Computed values

Formula & Space group & Case & Theory & Remark & Result & expt. \\
\hline
ZnGa$_6$SiN$_8$ & Pm, monoclinic & - & LDA & - & volume per atom 11 A^3/atom & - \\
ZnSiPSb & R3m, rhombohedral & - & PET-MAD-S 1.6 (machine-learned potential) & without LO-TO splitting & highest optical phonon frequency at Γ 330 cm⁻¹ & - \\
Ta$_7$Co$_6$ & R-3m, rhombohedral & - & PBEsol & - & calculated E$_g$ 0.0 eV & - \\
SnGe5Si2 & P3m1 & -1% uniaxial strain along [0001] & PET-OMat-S (machine-learned potential) & - & volume per atom 24 A^3/atom & - \\
Mg3NiO4 & Pm-3m & - & PBEsol & - & largest local magnetic moment (spin contribution) 1.233 μB & - \\
wurtzite SiC & - & - & PBE & - & minimum optical phonon frequency ω$_{min}$ at the Γ point (imaginary modes negative) 257.0 cm⁻¹; ε$_∞$ (isotropic average) 7.053 & electronic permittivity = 6.51 (in the basal plane, long-wavelength limit of Cauchy fit to measured indices) \\
PbSnSSe & Amm2, orthorhombic & -3% uniaxial strain along [100] & GLLB-SC & - & directionally averaged hole effective mass (harmonic mean) 0.177 m_e & - \\
fluorite-type CoSi$_2$ & - & at 6 GPa & PET-OMat-S (machine-learned potential) & without LO-TO splitting & highest optical phonon frequency at Γ 357 cm⁻¹ & - \\
BaSc$_2$ZrO$_6$ & I-42m, tetragonal & - & PBE & - & calculated E$_g$ 3.0 eV & - \\
Mg$_2$ZnO$_3$ & Immm, orthorhombic & -2.4% biaxial strain in the (010) plane & PBEsol & - & volume per atom 9 A^3/atom & - \\
HfWSiC & Pmmm, orthorhombic & - & r²SCAN & - & formation energy from the elements 0.4 eV atom⁻¹ & - \\
W$_2$MoO$_9$ & Cmmm, orthorhombic & +1.6% biaxial strain in the (100) plane & PBE & doubtful & E$_{strain}$ 10.34 meV/atom & - \\
SrHfO3 & Pnma & - & r2SCAN+rVV10 & - & calculated E$_g$ 4.8 eV & SrHfO3 (Pnma): band gap = 6.1 eV (film, spectroscopic ellipsometry) \\
WPb2 & P6222 & +1% biaxial strain in the (0001) plane & PBEsol & - & lattice parameter along the a axis 5.514 Å; lattice constant c 7.492 Å; density ρ 15.11 g/cc; mean NN distance 2.948 Å; shortest Pb–neighbor distance in the first coordination shell 2.948 Å; maximum first-shell Pb–neighbour separation r$_{max}$ 3.789 Å & - \\
Ba$_2$ZrHfO$_6$ & P4/mmm, tetragonal & - & WC & - & CBM effective mass 0.48 m_e & - \\
NbFe$_3$ & Fm-3m, cubic & - & r²SCAN & - & volume per atom 13 A^3/atom & - \\